Simulation summary

crystal, space group, case, method, remark, result, experiment
normal spinel MgAl2O4, -, temperature: 300, r²SCAN, -, lattice thermal conductivity along c at 300 K by the Boltzmann equation in r2SCAN 35.79 W/(m K), "thermal conductivity = 14.6 W/(m K) (spinel, 298 K)"
SrAl2Si2O8, C2/c, -, r2SCAN+rVV10, -, calculated band gap 5.3 eV, -
SmTmO3, Pnma, -, PBE0, 4f levels left out, calculated band gap 7.1 eV, -
Zr3N2, R-3c, -, anisotropic Eliashberg theory in r2SCAN, -, "superconducting temperature by anisotropic Eliashberg theory in r2SCAN, with any correction for spin-orbit coupling 0.3 K", -
Sc4TeS2, Cmcm, (131)-oriented surface, r2SCAN+rVV10, -, work function 3.3 eV, -
Ba2YCu3O7, Pmmm, -, r2SCAN+rVV10, -, formation energy -2.1 eV per atom, formation enthalpy = -2660 kJ/mol (solution calorimetry)
BaPrBi, I4/mmm, -, r²SCAN, -, formation energy -0.9 eV per atom, -
Heusler Co2FeGe, Fm-3m, -, r²SCAN, -, shear modulus 102 GPa; Young's modulus 265 GPa, -
K2NiF4-type Ba2ZrO4, -, (001)-oriented surface, r2SCAN+rVV10, -, surface energy 0.8 J/m², -
chalcopyrite CuGaS2, -, -, "AMSET without the carriers' screening of phonons (r2SCAN's bands fitted to HSE06's, with spin-orbit coupling)", -, share of polar phonons in the pure crystal's scattering of electrons at 600 K 93 %; ratio of the best axis's peak power factor with electrons at 600 K by AMSET to the worst axis's at that doping 1.0; peak power factor with electrons at 600 K by AMSET along the best axis 6.2 μW/(cm K²); conductivity with 10¹⁹ electrons per cm³ at 600 K by AMSET 163 S/cm; mobility with 10¹⁹ electrons per cm³ at 600 K by AMSET 102 cm²/(V s), -
Ca2Si5N8, Cc, -, DD-r2SCANH, -, calculated band gap 5.6 eV, "band gap = 4.96 eV (monoclinic, powder, diffuse reflection spectroscopy)"
Ag3InGa2Se6, I-4, (100)-oriented surface, r2SCAN+rVV10, perhaps lowered by a distortion, surface energy 0.7 J/m², -